First-principles data

type-I clathrate Br4Ge19P4
functional: DFT-r2SCAN
calculated direct gap Eg^dir: 1.96 eV

Mn2P2Ra (space group I4/mmm)
functional: DFT-HSE06
calculated direct gap Eg^dir: 1.31 eV
calculated Eg^SOC: 1.13 eV

C4H12N18O4Zn (space group P21/c)
functional: DFT-HSE06
calculated direct gap Eg^dir: 4.84 eV
calculated Eg^SOC: 4.84 eV

GeIr2SiV2 (space group Pm)
functional: DFT-r2SCAN
calculated direct gap Eg^dir: 0.78 eV
calculated Eg^SOC: 0.42 eV

As2MnRa2 (space group Ibam)
functional: DFT-HSE06
calculated direct gap Eg^dir: 1.29 eV
calculated Eg^SOC: 1.30 eV

Cl3CuNa (space group P-1)
functional: r2SCAN+U+rVV10
calculated direct gap Eg^dir: 1.58 eV

CsK(BF4)2 (space group R-3m)
functional: DFT-HSE06
calculated direct gap Eg^dir: 10.38 eV
calculated Eg^SOC: 10.38 eV

RbCuSb2Se4·H2O (space group Pnma)
functional: DFT-HSE06
calculated direct gap Eg^dir: 1.00 eV
calculated Eg^SOC: 0.94 eV
calculated lowest direct energy gap with spin–orbit effects: 0.94 eV

C15H16N2O (space group Cc)
functional: DFT-HSE06
calculated direct gap Eg^dir: 4.03 eV
calculated Eg^SOC: 4.03 eV

KSe4Sn2 (space group Cm)
functional: r2SCAN+rVV10
calculated direct gap Eg^dir: 1.78 eV
calculated Eg^SOC: 1.60 eV

F3OW (space group C2/m)
functional: r2SCAN+U+rVV10
calculated direct gap Eg^dir: 0.68 eV
calculated Eg^SOC: 0.55 eV

O5Pb2W (space group C2/m)
functional: DFT-HSE06
calculated direct gap Eg^dir: 4.29 eV
calculated Eg^SOC: 3.88 eV
calculated lowest direct energy gap with spin–orbit effects: 4.18 eV
lab value: optical gap = 3.9 eV (at an unstated temperature, by ultraviolet and visible reflectance, on a powder); O5Pb2W (C2/c): band gap = 3.4 eV (powder, UV/Vis reflectance edge)

Fr2Pt3Te4 (space group Fmmm)
functional: DFT-HSE06
calculated direct gap Eg^dir: 1.95 eV
calculated Eg^SOC: 1.62 eV
calculated lowest direct energy gap with spin–orbit effects: 1.89 eV

Ag2Cl6Cs2Mn (space group C2/m)
functional: DFT-HSE06
calculated direct gap Eg^dir: 3.56 eV

CoCrO6Te (space group P-31c)
functional: DFT-HSE06
calculated direct gap Eg^dir: 1.09 eV

C16H10F2N2 (space group P21/c)
functional: r2SCAN+rVV10
calculated direct gap Eg^dir: 2.95 eV